Computed values

Within r2SCAN, CsErTe3Zn (space group Cmcm, no. 63) is found to have a unit-cell parameter a of 4.389 Å, a length of lattice vector b of 17.109 Å and a lattice parameter c of 11.624 Å. As measured, it has a = 4.36, b = 16.706, c = 11.534 Å (153 K, diffraction, on the paper's own axes). LuNi (space group Pnma, no. 62) was studied in LAK, where its unit-cell parameter a equals 7.024 Å, its length of lattice vector b equals 4.077 Å and its lattice parameter c equals 5.411 Å. UAl3 (space group Pm-3m) was studied in LDA, where its unit-cell parameter a equals 4.184 Å. Experimentally, it has a = 4.266 Å (AuCu3 type, made by interdiffusion of Al into U). Ni3Sn4 (space group C2/m, no. 12) was studied in r2SCAN, where its unit-cell parameter a equals 12.181 Å, its length of lattice vector b equals 4.060 Å, its lattice parameter c equals 5.200 Å and its ∠(a, c) equals 105.09 deg. Experiment gives it a = 12.214, b = 4.06, c = 5.219 Å (diffraction, on the paper's own axes).